Simulation summary

Calculations on K₂CdF₂Cl₂ in I4/mmm with vdW-DF2 yield an average volume per atom of 28.1 Å^3/atom. Calculations on GeSi₂ in Imm2 ((001) biaxial strain, ε = +1.6%) with GW (G₀W₀@PBE) yield a calculated energy band gap of 0.72 eV. With LDA, we obtain for IrCoAl₂ in P4/mmm an average volume per atom of 12.1 Å^3/atom. When CuGaSeTe (I-42d) is measured, the band gap is 1.5 eV (film, optical transmittance and reflectance). With HSE06, we obtain for CuGaSeTe in I212121 a calculated energy band gap of 1.26 eV. With PBE+SOC, we obtain for La₂Pd₂Pb in P4/mbm a DOS within ~0.2 eV of EF of 0.657 states/eV per atom. Calculations on CuPt-ordered GaAlAs₂ in R3m (uniaxially strained by +1.5% along [0001]) with PET-OMat-S+D3(BJ) (machine-learned potential) yield an energy relative to the unstrained structure of 1.944 meV per atom and a uniaxial stress σ (positive in tension) of 1.848 GPa. With PET-MAD-S 1.6 (machine-learned potential), we obtain for Ag₃InGa₂C₃ in P6̄2m a Voigt–Reuss–Hill shear modulus of 49.80 GPa, an E_Hill of 129.3 GPa, a single-crystal elastic constant C11 of 207.6 GPa, a single-crystal elastic constant C12 of 80.83 GPa, a single-crystal elastic constant C13 of 33.58 GPa and a single-crystal elastic constant C33 of 252.2 GPa. With PBEsol, we obtain for In₂ScAlO₆ in R3̄ a calculated energy band gap of 2.35 eV. Calculations on In₂Al₂N₃P in Pmm2 ((001) biaxial strain, ε = +1.5%) with r2SCAN yield an average volume per atom of 15.0 Å^3/atom. With PBEsol, we obtain for purple gold (AuAl₂) (at a pressure of 20 GPa) a DOS within ~0.2 eV of EF of 0.281 states/eV per atom, a Fermi-surface average of vF of 11.07 10⁵ m/s, an intraband plasma frequency ωp (isotropic average) of 7.916 eV and an orientationally averaged ρλ figure of merit of 9.452 10⁻¹⁶ Ω m². With PBEsol, we obtain for BaSrHfTiO₆ in Pmmm (uniaxially strained by -2% along [001]) a calculated min. direct gap of 2.391 eV. Calculations on TiW in Cmmm ((001) biaxial strain, ε = +1%) with PBE yield a DOS within ~0.2 eV of EF of 1.322 states/eV per atom and a Fermi-surface average of vF of 4.175 10⁵ m/s. With revPBE, we obtain for RbBiRu₂O₆ in P4/mmm a calculated energy band gap of 0.00 eV. Calculations on Hf₄ZrTa₅Si₆ in P3 with LDA (remark: doubtful: it includes the strain energy of another functional's geometry) yield a formation energy from the elements of -0.64 eV atom⁻¹. With PBEsol, we obtain for LaSc₂S₄I in P4/mmm (lattice parameters set to LaSc₂S₄Br values) a single-crystal elastic constant C33 of 76.89 GPa, a single-crystal elastic constant C44 of 4.64 GPa and a ν_VRH of 0.395. With PBEsol, we obtain for ScAlN2 in P3m1 (-2.4% uniaxial strain along [11-20]) a mh* (harmonic average over directions) of 3.658 m0, an energy relative to the unstrained structure of 4.043 meV per atom and a uniaxial stress σ (positive in tension) of -4.453 GPa. With PBE+D3(BJ), we obtain for ZnAl2SnO6 in P-3m1 (+2% biaxial strain in the (0001) plane, other dimensions held) a mean distance to the closest neighbouring atom of 1.914 Å, a minimum first-shell distance around Zn of 2.143 Å and a d_max from Zn to its first coordination shell of 2.143 Å. With PBE+D3(BJ), we obtain for cubic InN ((001) biaxial strain, ε = -1%) an energy relative to the unstrained structure of 1.278 meV per atom and a mean in-plane stress σ∥ (positive = tensile) of -1.309 GPa. Calculations on Pb₂ZrSnO₆ in R3m (uniaxially strained by -2.25% along [0001]) with PBE yield an average volume per atom of 14.5 Å^3/atom. With r2SCAN, we obtain for alpha-AuTi3 in Pm-3m a DOS within ~0.2 eV of EF of 1.466 states/eV per atom, a Voigt–Reuss–Hill shear modulus of 23.19 GPa, an E_Hill of 66.03 GPa, a single-crystal elastic constant C11 of 180.7 GPa, a single-crystal elastic constant C12 of 125.7 GPa and a single-crystal elastic constant C44 of 20.68 GPa. Experiment gives unstrained Ni3Si (Pm-3m) a Young's modulus of 139.3 GPa. Calculations on L12 Ni₃Si (lattice parameters set to Ni₃Ge values) with PW91 yield a Fermi-surface average of vF of 1.552 10⁵ m/s, a Voigt–Reuss–Hill shear modulus of 80.92 GPa, an E_Hill of 206.8 GPa, a single-crystal elastic constant C11 of 238.4 GPa, a single-crystal elastic constant C12 of 113.9 GPa and a single-crystal elastic constant C44 of 96.41 GPa. Calculations on SnSi₃ in Pmma (uniaxially strained by +3% along [010]) with PBE yield an a of 3.957 Å, a b of 4.206 Å, a c of 11.54 Å, a ρ of 3.510 g cm⁻³, a mean distance to the closest neighbouring atom of 2.441 Å and a minimum first-shell distance around Si of 2.389 Å. With PBE+D3(BJ), we obtain for PdS₂ in P3̄m1 a DOS within ~0.2 eV of EF of 0.328 states/eV per atom, a Fermi-surface average of vF of 4.256 10⁵ m/s and an energy per atom referenced to the Pbca structure of 57.24 meV per atom. Calculations on BaCaTi₂O₆ in P4/mmm with PBEsol yield an electron effective mass m* of 0.55 m0.